Calculated properties

crystal & space group & system & functional & remark & result & lab value \\
\hline
CaCH2O3Cl & C2/m & neutral Cl-on-Ca antisite, 32-atom cell & PBEsol & - & mean outward relaxation of the nearest neighbours around the defect 0.094 angstrom; maximum host-atom displacement Δr_max 0.490 angstrom & - \\
Bi2Te3 & R-3m & sheet, 1 layer & PBE+D3 & - & calculated Eg (direct) 1.300 eV & bulk Bi2Te3 (R-3m): smallest direct gap 0.18 eV \\
SnBiSbTe4 & R3m & Zn(Bi), 1 in 4 & rev-vdW-DF2 & - & substitution energy 0.3 eV & - \\
AlB3N3P & Cm & (010) surface plane, 5.6 Å film & vdW-DF-C09 & - & calculated Eg (direct) 1.677 eV & - \\
antiferrodistortive SrTiO3 & - & - & SevenNet-0 (machine-learned potential) & - & average volume per atom 12 Å³ per atom & volume 11.84 Å³/atom (diffraction) \\
YCl & - & S(Cl) in a sheet, 25% S & r2SCAN & - & average DOS within approximately ±0.4 eV of the Fermi level 0.788 states/eV per atom & - \\
TiMoSi2 & Pmn21 & - & PBEsol & - & average volume per atom 14 Å³ per atom & - \\
YMnAl & P4/nmm & - & LDA & - & average DOS within approximately ±0.2 eV of the Fermi level 0.954 states/eV per atom; near-EF spin polarization -40.51 %; maximum local spin moment 2.211 Bohr magnetons & - \\
Si2GeS6 & C2 & - & PBE & - & electron effective mass 0.63 m0 & - \\
GeSi2N4 & Pm & V(N)^{0} (site 8 of 8), 28-atom cell, from the pure elements & MACE-MPA-0 (machine-learned potential) & - & E_f 4.8 eV & - \\
PtFe & R-3m & (10-10) surface plane, 5.5 Å film & MEAM (force field) & - & specific surface energy 2.5 J/m^2 & - \\
SrAg2Au3 & Cmmm & - & PBEsol & doubtful: it includes the strain energy of another functional's geometry & energy relative to the composition-weighted average of SrAg5 and SrAu5 in their P6/mmm forms -41.94 meV per atom & - \\